Computed values

HSE06 hybrid DFT run on ordered In0.5Al0.5P [#122], +3% (001) biaxial strain, out-of-plane dimension fixed finished: calculated Eg = 2.1 eV; vs expt.: In0.5Al0.5P (alloy, F-43m): smallest direct gap = 2.69 eV (film, 5 K)